Calculated properties

- strontium aluminate (Pnma): hybrid DFT (HSE06) a 9.209 Å, b-axis length 2.902 Å, c 10.58 Å, mass density 4.828 g cm⁻³, mean distance to the closest neighbouring atom 1.995 Å
- RhAsSe (P2_13), under biaxial strain of -0.75% in the (111) plane: DFT (r2SCAN) a 5.950 Å, mass density 8.096 g cm⁻³, mean distance to the closest neighbouring atom 2.434 Å, shortest bond length from Se to its first coordination sphere 2.425 Å, longest Se–neighbour distance in the first coordination sphere 2.517 Å, perpendicular strain ε_⊥ along the (111) normal 0.561 %; vs measured: unstrained RhAsSe (pyrite-type derivative): density = 8.16 g/cm³ (298 K, X-ray density)
- Cu2Y2Zn2As3P (Cm), under biaxial strain of +1% in the (001) plane: DFT (r2SCAN) a 15.21 Å, b-axis length 4.102 Å, c 7.012 Å, mass density 5.978 g cm⁻³, mean distance to the closest neighbouring atom 2.533 Å, shortest bond length from Y to its first coordination sphere 2.843 Å
- SrH4O2Br2 (C2/m): DFT (PBEsol) a 9.702 Å, b-axis length 9.311 Å, c 4.516 Å, mass density 2.519 g cm⁻³, mean distance to the closest neighbouring atom 1.440 Å, β angle of the conventional unit cell 113.6 deg
- InNaLi2Cl6 (R3): hybrid DFT (HSE06) a 6.548 Å, c 18.08 Å, mass density 2.704 g cm⁻³, mean distance to the closest neighbouring atom 2.524 Å, shortest bond length from Na to its first coordination sphere 2.723 Å, longest Na–neighbour distance in the first coordination sphere 2.884 Å
- ZnWN2 (P63/mmc): DFT (r2SCAN) a 2.910 Å, c 10.79 Å, mass density 11.63 g cm⁻³, mean distance to the closest neighbouring atom 2.140 Å
- SnGe8Pb3 (Pmm2), at 1.5 GPa: DFT (PBEsol) a 4.163 Å, b-axis length 4.259 Å, c 18.44 Å, mass density 6.712 g cm⁻³, mean distance to the closest neighbouring atom 2.555 Å, shortest bond length from Ge to its first coordination sphere 2.483 Å
- palladium silicide (I4/mmm): DFT (r2SCAN) a 4.044 Å, c 5.615 Å, mass density 8.713 g cm⁻³, mean distance to the closest neighbouring atom 2.462 Å, average nearest-neighbor distance around Pd (CN = 10) 2.690 Å; vs measured: Pd2Si (P-62m): density = 9.59 g/cm³
- Pt2BaAs (I-42d), uniaxial strain ∥ [110]: -1%: DFT (r2SCAN) a 5.223 Å, c 16.18 Å, mass density 9.065 g cm⁻³, mean distance to the closest neighbouring atom 2.675 Å, shortest bond length from Ba to its first coordination sphere 3.472 Å, longest Ba–neighbour distance in the first coordination sphere 3.725 Å
- NiZr2P (Amm2): DFT (r2SCAN) a 3.667 Å, b-axis length 3.673 Å, c 9.914 Å, mass density 6.768 g cm⁻³, mean distance to the closest neighbouring atom 2.502 Å
- NbCo4Al (F-43m): DFT (PBEsol) a 6.562 Å, mass density 8.359 g cm⁻³, mean distance to the closest neighbouring atom 2.440 Å
- Hf2ZrSSe5 (Cm): HSE06+D3 a 6.456 Å, b-axis length 11.18 Å, c 6.294 Å, mass density 6.400 g cm⁻³, mean distance to the closest neighbouring atom 2.603 Å, β angle of the conventional unit cell 90.08 deg
- strontium aluminum niobate (Fm-3m): DFT (r2SCAN) a 7.787 Å, mass density 5.501 g cm⁻³, mean distance to the closest neighbouring atom 2.087 Å, shortest bond length from Nb to its first coordination sphere 1.982 Å, longest Nb–neighbour distance in the first coordination sphere 1.982 Å; vs measured: a = 7.779 Å (295 K, X-ray powder diffraction)
- Cd2KCsAs2 (P-3m1): hybrid DFT (HSE06) a 4.563 Å, c 10.94 Å, mass density 4.603 g cm⁻³, mean distance to the closest neighbouring atom 3.017 Å
- SnGe4C (I-4m2), at 1 GPa: DFT (r2SCAN) a 3.829 Å, c 16.66 Å, mass density 5.727 g cm⁻³, mean distance to the closest neighbouring atom 2.313 Å, shortest bond length from Sn to its first coordination sphere 2.548 Å, longest Sn–neighbour distance in the first coordination sphere 2.548 Å
- In3Ga2As4Sb (R3m), +2% biaxial strain in the (0001) plane: DFT (r2SCAN) a 4.345 Å, c 51.92 Å, mass density 5.312 g cm⁻³, mean distance to the closest neighbouring atom 2.575 Å, shortest bond length from As to its first coordination sphere 2.455 Å, longest As–neighbour distance in the first coordination sphere 2.656 Å